SrWO4 [P2/c] / PET-OMAD-S (machine-learned potential) / G_VRH: 39.20 GPa / E_Hill: 101.8 GPa / structural energy difference relative to the I41/a form: 37.95 meV atom⁻¹ / ν_VRH: 0.298 / v_L (polycrystal): 4.499 km s⁻¹ / polycrystalline transverse sound velocity: 2.411 km s⁻¹
K2AuBr3Cl [Amm2] / DFT-HSE06 / G_VRH: 5.92 GPa / E_Hill: 15.10 GPa / maximum zone-centre vibrational frequency of the computational cell: 236.9 cm-1 / mixing enthalpy with respect to P4/mmm K2AuBr4 and P4/mmm K2AuCl4: -0.196 meV atom⁻¹ / ν_VRH: 0.277 / v_L (polycrystal): 2.240 km s⁻¹
EuGe2Ir [R-3m] / MACE-MPA-0 (machine-learned potential) / G_VRH: 28.82 GPa / E_Hill: 76.51 GPa / single-crystal elastic constant C11: 150.5 GPa / single-crystal elastic constant C12: 79.50 GPa / single-crystal elastic constant C13: 45.61 GPa / single-crystal elastic constant C33: 78.07 GPa
Mg4ZnS2TeSe2 [Cm] / DFT-PBEsol / G_VRH: 17.18 GPa / E_Hill: 46.33 GPa / maximum zone-centre vibrational frequency of the computational cell: 361.1 cm-1 / mixing enthalpy with respect to Imm2 Mg4ZnS2Se3 and Imm2 Mg4ZnS2Te3: 12.52 meV atom⁻¹ / ν_VRH: 0.349 / v_L (polycrystal): 4.664 km s⁻¹
cristobalite-type boron phosphate, at 12 GPa / DFT-r2SCAN / G_VRH: 78.57 GPa / E_Hill: 190.7 GPa / single-crystal elastic constant C11: 202.3 GPa / single-crystal elastic constant C12: -1.83 GPa / single-crystal elastic constant C13: 111.7 GPa
hexagonal sodium antimonide / DFT-PBEsol / G_VRH: 13.06 GPa / E_Hill: 32.46 GPa / single-crystal elastic constant C11: 44.43 GPa / single-crystal elastic constant C12: 15.66 GPa / single-crystal elastic constant C13: 4.80 GPa
NaAlS2 [R3m] / PET-OMat-S (machine-learned potential) / G_VRH: 31.42 GPa / E_Hill: 79.57 GPa / single-crystal elastic constant C11: 125.8 GPa / single-crystal elastic constant C12: 39.17 GPa / single-crystal elastic constant C13: 20.12 GPa / single-crystal elastic constant C33: 105.5 GPa
Au2BaMgZn2 [P-3m1] / MACE-MPA-0 (machine-learned potential) / G_VRH: 20.82 GPa / E_Hill: 54.64 GPa / single-crystal elastic constant C11: 91.46 GPa / single-crystal elastic constant C12: 47.33 GPa / single-crystal elastic constant C13: 26.19 GPa / single-crystal elastic constant C33: 67.26 GPa
Pt3Re [I4/mmm] / MACE-MPA-0 (machine-learned potential) / G_VRH: 132.4 GPa / E_Hill: 349.6 GPa / single-crystal elastic constant C11: 461.3 GPa / single-crystal elastic constant C12: 238.6 GPa / single-crystal elastic constant C13: 262.1 GPa / single-crystal elastic constant C33: 471.6 GPa
CaCl6Na2Pb [R3] / DFT-PBEsol / G_VRH: 9.00 GPa / E_Hill: 24.09 GPa / single-crystal elastic constant C11: 36.58 GPa / single-crystal elastic constant C12: 20.42 GPa / single-crystal elastic constant C13: 19.52 GPa / single-crystal elastic constant C33: 31.79 GPa
Ga2In5P7 [I-4m2] / PET-OMAD-S (machine-learned potential) / G_VRH: 33.62 GPa / E_Hill: 86.71 GPa / single-crystal elastic constant C11: 120.1 GPa / single-crystal elastic constant C12: 31.24 GPa / single-crystal elastic constant C13: 54.20 GPa / single-crystal elastic constant C33: 99.25 GPa
Ba3Bi4Cu2Mg2 [P-3m1] / DFT-PBEsol / G_VRH: 24.52 GPa / E_Hill: 60.88 GPa / single-crystal elastic constant C11: 76.47 GPa / single-crystal elastic constant C12: 26.75 GPa / single-crystal elastic constant C13: 23.22 GPa / single-crystal elastic constant C33: 57.98 GPa
strontium oxide (SrO) [P6_3/mmc], started as wurtzite / DFT-PBEsol / G_VRH: 25.72 GPa / E_Hill: 69.30 GPa / energy difference ΔE vs. the rock salt (B1) structure: 73.67 meV atom⁻¹ / ν_VRH: 0.347 [experimental value: SrO (Fm-3m): shear modulus = 58.1 GPa (298 K), Young's modulus = 142.3 GPa (300 K, Hill average of single-crystal elastic constants), Poisson's ratio = 0.235 (isotropic average of measured elastic constants)]
NPSr3 [Cm] / PET-OMat-S (machine-learned potential) / G_VRH: 11.42 GPa / E_Hill: 30.58 GPa / maximum zone-centre vibrational frequency of the computational cell: 351.5 cm-1 / ν_VRH: 0.339 / v_L (polycrystal): 3.599 km s⁻¹ / polycrystalline transverse sound velocity: 1.776 km s⁻¹
ordered HgS0.8Se0.2 [R3m] / MACE-MPA-0 (machine-learned potential) / G_VRH: 14.28 GPa / E_Hill: 38.82 GPa / single-crystal elastic constant C11: 70.56 GPa / single-crystal elastic constant C12: 35.54 GPa / single-crystal elastic constant C13: 30.94 GPa / single-crystal elastic constant C33: 79.07 GPa
BeS4Zn3 [P-4m2] / MACE-MPA-0+D3(BJ) (machine-learned potential) / G_VRH: 37.83 GPa / E_Hill: 98.90 GPa / single-crystal elastic constant C11: 148.2 GPa / single-crystal elastic constant C12: 33.84 GPa / single-crystal elastic constant C13: 71.55 GPa / single-crystal elastic constant C33: 118.9 GPa
CuGaO6Sn2 [R3] / MACE-MPA-0 (machine-learned potential) / G_VRH: 50.74 GPa / E_Hill: 136.8 GPa / single-crystal elastic constant C11: 266.3 GPa / single-crystal elastic constant C12: 143.1 GPa / single-crystal elastic constant C13: 91.69 GPa / single-crystal elastic constant C33: 197.7 GPa
CdS2TeZn2 [P3m1] / Stillinger-Weber (force field) / G_VRH: 37.97 GPa / E_Hill: 98.84 GPa / single-crystal elastic constant C11: 153.0 GPa / single-crystal elastic constant C12: 65.47 GPa / single-crystal elastic constant C13: 48.38 GPa / single-crystal elastic constant C33: 124.2 GPa
Na2N3I [P4/mbm] / DFT-PBEsol / G_VRH: 7.67 GPa / E_Hill: 20.89 GPa / single-crystal elastic constant C11: 40.72 GPa / single-crystal elastic constant C12: 39.89 GPa / single-crystal elastic constant C13: 3.61 GPa
MgNb2Rh3 [P4/mmm] / PET-OMat-S (machine-learned potential) / G_VRH: 58.83 GPa / E_Hill: 157.0 GPa / single-crystal elastic constant C11: 229.6 GPa / single-crystal elastic constant C12: 113.9 GPa / single-crystal elastic constant C13: 129.8 GPa / single-crystal elastic constant C33: 217.2 GPa
Al8HfY3 [P3m1] / MACE-MPA-0 (machine-learned potential) / G_VRH: 62.49 GPa / E_Hill: 152.1 GPa / single-crystal elastic constant C11: 177.1 GPa / single-crystal elastic constant C12: 45.16 GPa / single-crystal elastic constant C13: 53.02 GPa / single-crystal elastic constant C33: 150.8 GPa
MgInAlO4 [R3m] / MACE-MPA-0 (machine-learned potential) / G_VRH: 66.61 GPa / E_Hill: 174.6 GPa / single-crystal elastic constant C11: 236.2 GPa / single-crystal elastic constant C12: 119.5 GPa / single-crystal elastic constant C13: 104.1 GPa / single-crystal elastic constant C33: 257.4 GPa
hafnium diantimonide (HfSb2) [I4/mcm] / MACE-MPA-0 (machine-learned potential) / G_VRH: 43.98 GPa / E_Hill: 115.3 GPa / single-crystal elastic constant C11: 178.4 GPa / single-crystal elastic constant C12: 70.70 GPa / single-crystal elastic constant C13: 81.21 GPa / single-crystal elastic constant C33: 112.7 GPa
LaLiTe2 [R-3m] / PET-MAD-S 1.6 (machine-learned potential) / G_VRH: 16.42 GPa / E_Hill: 42.02 GPa / single-crystal elastic constant C11: 60.36 GPa / single-crystal elastic constant C12: 21.21 GPa / single-crystal elastic constant C13: 15.49 GPa / single-crystal elastic constant C33: 61.08 GPa
GaGeNi2 [P6_3/mmc] / MACE-MPA-0 (machine-learned potential) / G_VRH: 32.45 GPa / E_Hill: 89.82 GPa / single-crystal elastic constant C11: 203.6 GPa / single-crystal elastic constant C12: 82.01 GPa / single-crystal elastic constant C13: 91.90 GPa / single-crystal elastic constant C33: 227.2 GPa
Al3LiTi2 [Cmmm] / PET-OMat-S (machine-learned potential) / G_VRH: 55.15 GPa / E_Hill: 136.4 GPa / ν_VRH: 0.236 / v_L (polycrystal): 7.083 km s⁻¹ / polycrystalline transverse sound velocity: 4.162 km s⁻¹ / θ_D^el: 545.5 K
Sc2Se3 [Pnma] / rVV10 / G_VRH: 35.07 GPa / E_Hill: 90.55 GPa / ν_VRH: 0.291 / v_L (polycrystal): 4.885 km s⁻¹ / polycrystalline transverse sound velocity: 2.652 km s⁻¹
Cd5In2S8 [I-4m2] / PET-OMAD-S (machine-learned potential) / G_VRH: 16.66 GPa / E_Hill: 44.35 GPa / single-crystal elastic constant C11: 68.20 GPa / single-crystal elastic constant C12: 24.35 GPa / single-crystal elastic constant C13: 38.39 GPa / single-crystal elastic constant C33: 55.71 GPa
In3Ir2Mg3Pd [P-62m] / SevenNet-l3i5 (machine-learned potential) / G_VRH: 30.24 GPa / E_Hill: 82.93 GPa / single-crystal elastic constant C11: 175.6 GPa / single-crystal elastic constant C12: 107.2 GPa / single-crystal elastic constant C13: 83.27 GPa / single-crystal elastic constant C33: 111.1 GPa
AgCl4Cu3 [I-42m] / MACE-MPA-0 (machine-learned potential) / G_VRH: 6.84 GPa / E_Hill: 19.34 GPa / single-crystal elastic constant C11: 46.06 GPa / single-crystal elastic constant C12: 34.97 GPa / single-crystal elastic constant C13: 33.94 GPa / single-crystal elastic constant C33: 42.07 GPa
La3Ag [P4/mmm] / PET-OMat-S (machine-learned potential) / G_VRH: 15.30 GPa / E_Hill: 38.84 GPa / single-crystal elastic constant C11: 49.01 GPa / single-crystal elastic constant C12: 17.61 GPa / single-crystal elastic constant C13: 23.74 GPa / single-crystal elastic constant C33: 29.70 GPa
GeSi3Ti3W [Pm] / PET-OMat-S (machine-learned potential) / G_VRH: 54.70 GPa / E_Hill: 146.0 GPa / ν_VRH: 0.334 / v_L (polycrystal): 5.768 km s⁻¹ / polycrystalline transverse sound velocity: 2.878 km s⁻¹ / θ_D^el: 387.9 K